Ti2Ag in I4/mmm, -1.5% uniaxial strain along [001] by r2SCAN+D3(BJ) -> average volume per atom 17 Å3/atom
NaHgSe in C2/m, no. 12 by PET-MAD-S 1.6 (machine-learned potential) -> average volume per atom 29 Å3/atom
Y$_3$Ru$_2$Sn in P4/mmm, no. 123 by HSE12s+SOC -> average volume per atom 22 Å3/atom
InGa$_2$TeSe$_2$ in P3m1, no. 156, -2% biaxial strain in the (0001) plane by HSE06+D3 -> average volume per atom 28 Å3/atom
Pb2SnS3 in P-3m1 by DFT-r2SCAN -> average volume per atom 26 Å3/atom
In$_4$AlNSb$_4$ in R3m, no. 160 by PET-OMat-S (machine-learned potential) -> average volume per atom 31 Å3/atom
YbZn2P2 in P-3m1 by DFT-HSE06 -> average volume per atom 19 Å3/atom [measured: volume 19.02 Å³/atom (diffraction)]
Al2NbVO8 in Pmma, +1.2% biaxial strain in the (001) plane by PET-MAD-S 1.6 (machine-learned potential) -> average volume per atom 12 Å3/atom
HfPt$_6$Ag in Cmmm, no. 65, Cmmm order by DFT-r2SCAN -> average volume per atom 16 Å3/atom
ordered GaTe$_{0.25}$Se$_{0.75}$ in P6$_3$mc, no. 186, +1% uniaxial strain along [1-100] by PET-OMAD-S+D3(BJ) (machine-learned potential) -> average volume per atom 24 Å3/atom
LuLa$_3$O in Pm-3m, no. 221 by DFT-r2SCAN -> average volume per atom 28 Å3/atom
Mg$_3$Be$_2$Se$_4$Te in R3m, no. 160 by DFT-r2SCAN -> average volume per atom 24 Å3/atom
NbMo2Se4Te2 in P3m1 by r2SCAN+rVV10 -> average volume per atom 23 Å3/atom
MnOF in P41212 by PET-OMat-S (machine-learned potential) (remark: not the ground state) -> average volume per atom 11 Å3/atom
Hf$_2$TiSe$_6$ in C2/m, no. 12, +1% uniaxial strain along [010] by HSE06+D3 -> average volume per atom 25 Å3/atom
α-CF$_4$ by DFT (LDA) -> average volume per atom 11 Å3/atom [measured: volume 13.28 Å³/atom (diffraction)]